Calculated properties

When HgTe (P3221) is calculated with MACE-MPA-0+D3(BJ) (machine-learned potential), the bulk modulus is 32 GPa. As measured, HgTe (phase not stated) has a bulk modulus of 47.6 GPa (4 K, adiabatic).
We ran PBEsol on FePd (Pm-3m, #221) (remark: not the ground state) and found that its formation energy is 0.11 eV/atom.
We ran LDA on Pb$_{3}$HfZr$_{2}$O$_{9}$ (Cmmm, #65) (remark: doubtful: it includes the strain energy of another functional's geometry) and found that its formation energy is -2.84 eV/atom.
When ordered Sc$_{0.5}$Ga$_{0.5}$N (R-3m, #166) (using the ScInN$_{2}$ cell parameters) is calculated with PBEsol, the computed band gap is 1.40 eV.
When Hf2Zr2C3N (R3m) (+1.5% uniaxial strain along [0001], other dimensions held) is calculated with r²SCAN, the density of states within about 0.2 eV of the Fermi level is 0.151 states/eV per atom.
When Pb$_{3}$Se$_{2}$Te (C2/c, #15) ((100) biaxial strain, ε = -2.4%) is calculated with MACE-MPA-0 (machine-learned potential), the energy relative to the unstrained cell is 6.512 meV/atom and the mean in-plane stress, positive in tension is -1.370 GPa.
When ordered AlP$_{0.8}$As$_{0.2}$ (I-4, #82) ((001) biaxial strain, ε = -3%) is calculated with PBEsol, the electron effective mass is 0.32 m_e.
When Zr8Mo4CN3 (P-3m1) (at 4 GPa) is calculated with PBEsol, the density of states within about 0.4 eV of the Fermi level is 0.913 states/eV per atom.
We ran HSE06 on ordered ZnS$_{0.5}$Se$_{0.5}$ (P-4m2, #115) and found that its computed smallest direct gap is 2.841 eV.
We ran PBEsol on LaNbO$_{4}$ (P-4m2, #115) (remark: without LO-TO splitting) and found that its highest zone-center phonon is 633 cm-1. Measurements on LaNbO4 (C2/c) find a highest zone-centre phonon of 803 cm⁻¹ (at room temperature, by Raman spectroscopy, on a polycrystal).
We ran SCAN on Au3Cd (Pm-3m) and found that its density of states within about 0.2 eV of the Fermi level is 0.304 states/eV per atom.
We ran PBE on α-CdSO4 (Pmn21) and found that its volume is 13.1 Å³/atom. In the lab, it shows a volume of 12.12 Å³/atom (diffraction).
We ran PBE on LiCoF4 (P21/c) (-3% uniaxial strain along [100]) (remark: not the ground state) and found that its lowest optical phonon at the zone centre (negative if imaginary) is 73.81 cm⁻¹.
When CsTlTiH$_{6}$ (P3m1, #156) is calculated with r²SCAN, the computed band gap is 1.85 eV.
When ordered In$_{0.75}$Ga$_{0.25}$P (Amm2, #38) (strained +2.25% in shear between [100] and [010]) is calculated with PBEsol, the lowest optical phonon at the zone centre (negative if imaginary) is 51.19 cm⁻¹.
When WPtSe$_{4}$ (P2/m, #10) (at a pressure of 1 GPa) is calculated with rVV10, the density of states within about 0.2 eV of the Fermi level is 0.557 states/eV per atom.
When WMoS$_{2}$Se$_{2}$ (Pm, #6) ((001) biaxial strain, ε = -3%) is calculated with PBE+D3(BJ), the lattice constant a is 5.408 Å, the lattice constant b is 3.122 Å, the lattice constant c is 6.513 Å, the density is 7.885 g/cm³, the mean distance to the nearest neighbour is 2.428 Å and the shortest distance from W to its first shell of neighbours is 2.384 Å.
We ran HSE06@PBE on Cs$_{2}$FI (R-3m, #166) and found that its computed band gap is 4.50 eV.
When CuAlNF (P3m1, #156) is calculated with PET-MAD-S 1.6 (machine-learned potential), the volume is 11.6 Å³/atom.
When Cu (Fm-3m, #225) is calculated with PBEsol, the elastic constant C44 is 94.07 GPa. In experiments on it, the C44 is 75.4 GPa (cubic, single crystal, 298 K).
We ran PET-OMAD-S+D3(BJ) (machine-learned potential) on TaAs$_{2}$ (C2/m, #12) ((010) biaxial strain, ε = +0.8%) and found that its energy relative to the unstrained cell is 1.989 meV/atom and its mean in-plane stress, positive in tension is 2.325 GPa.
We ran PET-OMat-S+D3(BJ) (machine-learned potential) on Sn3S5Se (P3m1) and found that its lowest optical phonon at the zone centre (negative if imaginary) is 19.08 cm⁻¹.
We ran PET-OMat-S (machine-learned potential) on HfTi$_{3}$Ge$_{4}$Si$_{4}$ (C2, #5) and found that its lowest optical phonon at the zone centre (negative if imaginary) is 80.08 cm⁻¹.
We ran MACE-MPA-0 (machine-learned potential) on CrMnS$_{2}$ (Imm2, #44) and found that its volume is 16.1 Å³/atom.